First-principles data

an alpha-Bi(0001) slab (11.6 Å film) was studied in PBEsol, where its average nearest-neighbor distance equals 3.067 angstrom, its height difference between the highest and lowest nuclei in the film equals 9.463 angstrom and its shortest interatomic distance equals 3.065 angstrom.
Fe4Ni [Fmmm] was studied in PBEsol, where its magnetization M equals 2.11 μB per atom. In the lab, Fe0.8Ni0.2 (alloy) shows a saturation moment per atom of 2.22 μB.
A neutral O interstitial in MoSi2-type Hf2Cu [I4/mmm] (27-atom cell) was studied in LDA, where its electronic density of states near the Fermi level (within about 0.4 eV) equals 0.592 states/eV per atom.
Within LDA, In₃P₂As [P3m1] is found to have a computed E_LUMO − E_HOMO of 0.105 eV.
AlB2N3 [Cmc21] was studied in MACE-MPA-0+D3(BJ) (machine-learned potential), where its AlN–BN mixing energy (P63mc endmembers as reference) equals 193.0 meV/atom.
a rock-salt InN(110) slab [Fm3̄m] (6.6 Å film) was studied in LDA (remark: doubtful: it includes the strain energy of another functional's geometry), where its γ_surf equals 1.75 J/m^2.
Within PET-MAD-S 1.6+D3(BJ) (machine-learned potential), Ru2GeSi [P21] is found to have a bulk modulus K of 157 GPa.
TaMo₂N₃ [R32] was studied in MACE-MPA-0 (machine-learned potential), where its ΔEf equals -0.59 eV/atom.
vacancy-ordered double perovskite Rb₂TeBr₆ was studied in PBE, where its ΔEf equals -1.15 eV/atom.
Within HSE06, ordered Al₀.₂₅In₀.₇₅P₀.₅As₀.₅ [P1] is found to have a computed energy gap of 1.47 eV.
Within LDA, a phosphorus dopant on a selenium site in ScVSe₂Te₂ [P6̄m2] (1 in 8) (remark: doubtful: it includes the strain energy of another functional's geometry) is found to have a substitution energy E_sub of 0.78 eV.
Within SevenNet-0+D3(BJ) (machine-learned potential), Ta₂O₅ [Pbam] (remark: doubtful: it relaxed to a cell whose proportions differ from the given one's by over 8%) is found to have an atomic volume of 16.7 A^3/atom. Experimentally, Ta2O5 (Pmmm) has a volume of 12.73 Å³/atom (diffraction).
InGa5P5As [P3m1] was studied in PBE, where its elastic modulus C13 equals 32.40 GPa, its elastic modulus C33 equals 149.6 GPa and its elastic modulus C44 equals 39.46 GPa.
Within r2SCAN, a CrB-type NbB(001) slab [Cmcm] (6.3 Å film) is found to have an E_vac − EF of 3.52 eV. Experiment gives NbB (Cmcm) a work function of 3.61 eV (298 K).
The (10-10) surface of HfN [P63/mmc] (8.1 Å film) was studied in r2SCAN, where its E_vac − EF equals 3.95 eV. When HfN (Fm-3m) is measured, the work function is 3.7 eV.
A (100)-oriented slab of LaZnSbO (about 8 Å thick (on the ordered crystal's own axes), with Bi for the outermost Sb) was studied in HSE06, where its EA equals 2.20 eV.
Within r2SCAN, ordered Sn₀.₆₂₅Si₀.₃₇₅ [P4̄3m] is found to have an atomic volume of 29.1 A^3/atom.
Within PBE+D3(BJ), a 2D sheet of WReS₄ [Cm] (1 layer) is found to have a cleaving energy of 0.58 J/m^2.
Within r2SCAN+rVV10, a neutral H interstitial in BN [Fmm2] (24-atom cell) (remark: doubtful: the moment doesn't fit the electron count, so bands are partly filled on this k-mesh) is found to have a cell spin magnetic moment of 0.655 μB and a maximum atom-resolved spin moment of 0.063 μB.
Within RPBE, a (101̄0)-oriented slab of MoC (about 8 Å thick) is found to have an E_vac − EF of 4.36 eV.
Within PBEsol, a tin dopant on a scandium site in TlScS₂ [P6₃/mmc] (under +1% of biaxial strain in the (0001) plane, 1 in 8) (remark: doubtful: the moment doesn't fit the electron count, so bands are partly filled on this k-mesh) is found to have a computed maximum bandgap in the neighbourhood of the Fermi energy of 0.433 eV and a computed E_LUMO − E_HOMO of 0.000 eV. Experiment gives undoped TlScS2 (P63/mmc) a band gap of 1.51 eV (optical).
Within MACE-MPA-0 (machine-learned potential), Ta2NbAlCN3 [Pmm2] is found to have an atomic volume of 10.6 A^3/atom.
Within r2SCAN, HfTaTi2O8 [C2/m] is found to have a ΔEf of -3.39 eV/atom.
Within r2SCAN, a CrPAs(100) slab [C2/m] (3.6 Å film) (remark: doubtful: it includes the strain energy of another functional's geometry) is found to have a γ_surf of 1.19 J/m^2.